Calculated properties

Calculations on Ta4NbMoC2N4 (#156) with MACE-MPA-0 (machine-learned potential) yield a lowest optical phonon frequency at Γ (imaginary shown as negative) of 39.91 cm⁻¹. With r²SCAN0, we obtain for γ-Ge3N4 (ε_biax = -0.75% in the (001) plane) a theoretical VBM–CBM gap of 4.4 eV. Calculations on IrCoSi2 (#31) with MACE-MPA-0 (machine-learned potential) (remark: doubtful: it relaxed to a cell whose proportions differ from the given one's by over 8%) yield a Hill shear modulus of 89.95 GPa, a VRH Young's modulus of 232.7 GPa, a Hill-averaged Poisson ratio of 0.293, a speed of sound (longitudinal, polycrystalline) of 5.650 km/s, a polycrystalline transverse sound velocity of 3.055 km/s and a Debye temperature from elastic constants of 429.1 K. Calculations on InAuPdSn (P3m1) with DFT (PBE) yield a volume per atom of 22 Å³ per atom. Calculations on InGa3Al2Sb6 (#8) with HSE06@PBE yield a theoretical lowest direct band-gap energy E_dir of 0.825 eV. With DFT (PBE), we obtain for zinc-blende SnC (#216) (remark: without LO-TO splitting) a highest-frequency Γ mode without LO–TO splitting of 536 cm⁻¹. Calculations on Hf3Te4 (R-3m) (-0.75% biaxial strain in the (0001) plane) with PBE+D3(BJ) yield a theoretical VBM–CBM gap of 0.0 eV. Calculations on HfNb2Mo3N6 (P3m1) with r2SCAN meta-GGA yield a lattice parameter along the a axis of 2.911 Å, a cell length c of 17.27 Å, a density of 9.645 g cm⁻³, an average nearest-neighbor distance of 2.203 Å, a shortest bond length from Mo to its first coordination sphere of 2.187 Å and a maximum first-shell bond length around molybdenum of 2.201 Å. With DFT (PBE), we obtain for CuO (#131) (ε_biax = +3% in the (001) plane) (remark: doubtful) a strain component in the direction normal to (001) of -1.956 %. Calculations on ThCr2Si2-type BaCo2As2 (I4/mmm) with DFT (PBE) yield a density of 6.722 g cm⁻³, an average nearest-neighbor distance of 2.552 Å, a lattice parameter along the a axis of 3.984 Å, a cell length c of 12.61 Å and an average Co-site bond length (4 nearest neighbors) of 2.336 Å. Measurements on it find a = 3.954, c = 12.641 Å (ThCr2Si2-type body-centered tetragonal, 300 K, powder XRD). With DFT (PBEsol), we obtain for a 2D slab of LuNbS6 (in-plane uniaxial ε = +3%, ⊥ shortest lattice translation) a lattice parameter along the a axis of 3.428 Å, a lattice parameter b of 5.195 Å, an average nearest-neighbor distance of 2.305 Å, a thickness d from the bottommost to the topmost atom of 6.073 Å, a shortest bond length from Nb to its first coordination sphere of 2.484 Å and a maximum first-shell bond length around niobium of 2.696 Å. With SevenNet-l3i5 (machine-learned potential), we obtain for Ga2LuAlO6 (#146) (uniaxial strain ε = -2% along [0001]) a volume per atom of 10 Å³ per atom. With HSE06 hybrid DFT, we obtain for Bi4PO4I (#12) a theoretical VBM–CBM gap of 0.9 eV. Calculations on Nb2O5 (Pmmn) (+1.5% biaxial strain in the (010) plane) with SevenNet-0+D3(BJ) (machine-learned potential) yield a volume per atom of 15 Å³ per atom. In the lab, unstrained Nb2O5 (C2/c) shows a volume of 11.91 Å³/atom (diffraction). With LAK, we obtain for ZrTi4N5 (#166) (ε_biax = -0.8% in the (10-10) plane) a theoretical VBM–CBM gap of 0.0 eV. With DFT (PBEsol), we obtain for Cd5S3Se2 (R3m) (+1% biaxial strain in the (0001) plane) a lattice parameter along the a axis of 4.236 Å, a cell length c of 50.99 Å, a density of 5.130 g cm⁻³, an average nearest-neighbor distance of 2.553 Å, a shortest bond length from Cd to its first coordination sphere of 2.527 Å and a maximum first-shell bond length around cadmium of 2.640 Å. With GFN1-xTB (tight binding), we obtain for Ga3PAs2 (#156) (at the lattice parameters of Al3PAs2) a compression modulus of 94 GPa. With r2SCAN meta-GGA, we obtain for NiRh2O4 (#227) (remark: not the ground state; doubtful) a ΔE_f of -0.9 eV atom⁻¹. Calculations on CdZnS2 (#156) (P3m1 atomic arrangement with 38% mixed pairs) with DFT (PBE) yield a volume per atom of 23 Å³ per atom. With DFT (PBEsol), we obtain for BaMn2As2 (#139) (FM state) a density of states within about 0.4 eV of the Fermi energy of 0.698 states/eV per atom, a spin polarization P close to the Fermi level of -19.91 % and a largest local magnetic moment (spin contribution) of 1.815 μB. Experiment gives BaMn2As2 (tetragonal ThCr2Si2-type, I4/mmm) an ordered moment of 3.88 μB (for Mn, 10 K, neutron powder diffraction). Calculations on SrCaSn2O6 (#121) with LAK (remark: doubtful: it includes the strain energy of another functional's geometry) yield a ΔE_f of -2.5 eV atom⁻¹. With MACE-MPA-0 (machine-learned potential), we obtain for C15 ZrZn2 (Fd-3m) a volume per atom of 17 Å³ per atom. Measurements on ZrZn2 (Fd-3m) find a volume of 16.86 Å³/atom (diffraction). With SevenNet-0 (machine-learned potential), we obtain for Cs4HFCl2 (Cmmm) a volume per atom of 36 Å³ per atom. With PBE+U, we obtain for Na2CaCrF7 (#46) a ΔE_f of -3.4 eV atom⁻¹.